Simulation summary

When triclinic Ni(NO3)2·4H2O (P-1, triclinic) is calculated with DFT-HSE06, the calculated VBM–CBM gap is 5.18 eV. We ran DFT-r2SCAN on orthorhombic SrPuO3 (Imma, orthorhombic) and found that its Pu spin moment magnitude (with SOC) is 3.36 Bohr magnetons. When monoclinic Rb2Fe(SO4)2·6H2O (P21/c, monoclinic) is calculated with r2SCAN+U, the slope of Eg versus pressure is -6.2 meV/GPa, the calculated derivative of the band gap with respect to ln V is 0.16 eV, the calculated dE_g^dir/d ln V is 0.17 eV, the d ln M/d ln V is 0.00 and the K is 25.9 GPa. When orthorhombic Ni14PdCu (Amm2, orthorhombic) is calculated with DFT-r2SCAN, the mean net atomic charge of Ni from Bader analysis is 0.02 e, the mean net atomic charge of Pd from Bader analysis is -0.40 e and the mean net atomic charge of Cu from Bader analysis is 0.09 e. We ran r2SCAN+U on SrFe4O8 (P-1) and found that its elastic constant C44 is 24.1 GPa, its elastic constant C55 is 20.3 GPa, its elastic constant C66 is 75.7 GPa, its elastic constant C14 is -4.1 GPa, its elastic constant C15 is 0.1 GPa and its elastic constant C16 is 4.4 GPa. When rhombohedral Ti3NbV2(PO4)6 (R3, rhombohedral) is calculated with r2SCAN+U, the mean net atomic charge of Ti from Bader analysis is 2.18 e, the mean net atomic charge of Nb from Bader analysis is 2.92 e, the mean net atomic charge of V from Bader analysis is 1.63 e, the mean net atomic charge of P from Bader analysis is 3.90 e and the mean net atomic charge of O from Bader analysis is -1.51 e. We ran r2SCAN+U+rVV10 shifted to the HSE06 gap on trigonal TlNpVBr6 (P-31c, trigonal) and found that its RI at 589 nm (polarization ⊥ c) is 1.92 and its RI at 589 nm (along c) is 1.89. When Ba2CoO4 (P21/c) is measured, the ordered moment is 2.69 μB (for Co, at 5 K, by neutron diffraction, on a single crystal). When monoclinic Ba2CoO4 (P21/c, monoclinic) is calculated with r2SCAN+U, the largest on-site spin moment (sphere-integrated) is 2.94 Bohr magnetons and the relative energy of the lowest-lying non-altermagnetic spin structure (lowest altermagnet taken as zero) is -4.8 meV per magnetic atom. We ran r2SCAN+rVV10 on C4H12BrP (P63mc) and found that its Vzz(P) is 0.40 ×10²¹ V/m², its ηQ(P) is 0.00, its Vzz(Br) is -1.73 ×10²¹ V/m², its ηQ(Br) is 0.00, its absolute value of the nuclear quadrupole coupling constant of bromine is 12.9 MHz and its highest zero-field quadrupole resonance frequency of the Br nuclei is 6.45 MHz. We ran DFT-r2SCAN on hexagonal YAu2Sn (P63/mmc, hexagonal) and found that its optical dielectric constant (real part, 633 nm) is 3.5 and its absorptive part ε2 of the complex permittivity for 633 nm light is 22. We ran DFT-r2SCAN on orthorhombic MnCoNi14 (Amm2, orthorhombic) and found that its mean net atomic charge of Mn from Bader analysis is 0.65 e, its mean net atomic charge of Co from Bader analysis is 0.09 e and its mean net atomic charge of Ni from Bader analysis is -0.05 e. We ran r2SCAN+rVV10 on C8H7NO6 (P21/m) and found that its average volume of carbon atoms by Bader partitioning is 8.0 Å3, its average volume of hydrogen atoms by Bader partitioning is 3.7 Å3, its average volume of oxygen atoms by Bader partitioning is 16.2 Å3 and its average volume of nitrogen atoms by Bader partitioning is 13.1 Å3. When Cs3(B12H12)Br (R-3m) is calculated with DFT-r2SCAN, the VB1–VB2 splitting is 0.00 eV. We ran DFT-r2SCAN on Pd2Au3Bi4 (C2/m) and found that its L* is 81, its a* (CIELAB colour) is -1, its b* value is 3 and its CIELAB chroma is 3. We ran r2SCAN+rVV10 on orthorhombic MgZn2Br6·6H2O (Immm, orthorhombic) and found that its modulus of rigidity (G) is 3.1 GPa, its elastic modulus (E) is 8.9 GPa, its lateral contraction ratio ν is 0.42, its mass density is 3.02 g/cm3, its K is 18.3 GPa and its A^U is 5.1. We ran DFT-r2SCAN on hexagonal Ni2HfGe (P63/mmc, hexagonal) and found that its λ at the reflectance dip is 470 nm and its reflectance at the dip is 40 %.